Computed values

Formula	Space group	experimental value	Method	Result
MnTiO3-II	-	density 4.68 g/cm³ (LiNbO3 structure (MnTiO3-II))	r2SCAN+U	D_calc 4.65 g/cm^3; E_compound − E_competing phases 37 meV/atom
calcite-type ScBO3	-	-	an optimally tuned hybrid	theoretical band gap 7.68 eV
triclinic Ba2Cu2NbF12	P-1, triclinic	-	r2SCAN+U	theoretical band gap 0.29 eV
hexagonal Li3OBr	P6_3/mmc, hexagonal	-	DFT (r2SCAN)	theoretical band gap 2.25 eV
LiCaSb	F-43m	-	AFQMC on cohesion (with the RPA's size correction)	E_coh (AFQMC) 3.07 eV/atom; relative correlation contribution to the cohesive energy 39 %
orthorhombic SrPdIn3	Pnma, orthorhombic	-	DFT (r2SCAN)	incompressibility 58 GPa
monoclinic Sr(H2PO2)2(100) slab	C2/c, monoclinic	-	DFT (r2SCAN)	ionization potential (IP) 6.43 eV
Na2Cu2Si4O11·2H2O	P-1	-	r2SCAN+rVV10	highest magnetic moment on any atom 0.71 Bohr magnetons; μ_0M_s 0.00 T; ferromagnetic stabilization energy relative to the lowest competing magnetic order -13 meV per magnetic atom
monoclinic TaCo2B2	C2/m, monoclinic	-	DFT (r2SCAN)	shear modulus μ 157 GPa; Young modulus 394 GPa
rhombohedral BaHf(BO3)2(0001) slab	R-3c, rhombohedral	-	DFT (r2SCAN)	surface energy 0.73 J/m^2
WC-type RuB	-	bulk modulus 261 GPa (powder)	DFT (r2SCAN)	incompressibility 326 GPa
tetragonal TlInTe2	I4/mcm	-	r2SCAN+rVV10	exothermicity of the O2 uptake reaction 4.57 eV per molecule; first-step gravimetric O2 capacity 4.2 %
orthorhombic NaCaAsO4	Pnma, orthorhombic	-	DFT (r2SCAN)	shear modulus μ 36 GPa; Young modulus 92 GPa
trigonal Ti3O	P-31c, trigonal	volume 13.72 Å³/atom (diffraction)	DFT (r2SCAN)	average volume per atom 13.5 Å³ per atom
orthorhombic Cs2Th2Se5	Cmce, orthorhombic	-	r2SCAN+rVV10	formation enthalpy -1.92 eV/atom
orthorhombic CaTi2SnO6	Pmc2_1, orthorhombic	-	DFT (r2SCAN)	magnetic moment 0.00 μ_B/atom
Sr2ZnReO6	I4/m	-	DFT (r2SCAN)	magnetic moment 0.10 μ_B/atom
monoclinic Rb2Ge2S5	C2/c, monoclinic	-	r2SCAN+rVV10	shear modulus μ 8 GPa; Young modulus 20 GPa
tetragonal MgBeSi2As4	I-4, tetragonal	-	r2SCAN, quasi-harmonic to first order	αc (300 K, r²SCAN) 3.9 ppm/°C
orthorhombic AcIr	Cmcm, orthorhombic	-	DFT (r2SCAN)	average volume per atom 26.4 Å³ per atom
Mg2SbN3	C2/m	-	DFT (r2SCAN)	D_calc 5.49 g/cm^3; E_compound − E_competing phases -17 meV/atom; cohesive energy (E_coh) 3.92 eV/atom
tetragonal LiCaH(110) slab	P4/nmm, tetragonal	-	DFT (r2SCAN)	surface energy 0.59 J/m^2
rhombohedral CsClO3	R3m, rhombohedral	-	hybrid DFT (HSE06)	theoretical minimum direct band gap 6.98 eV
rhombohedral MgHgO2	R-3m, rhombohedral	-	DFT (r2SCAN)	relative energy of the chalcopyrite phase 151 meV/atom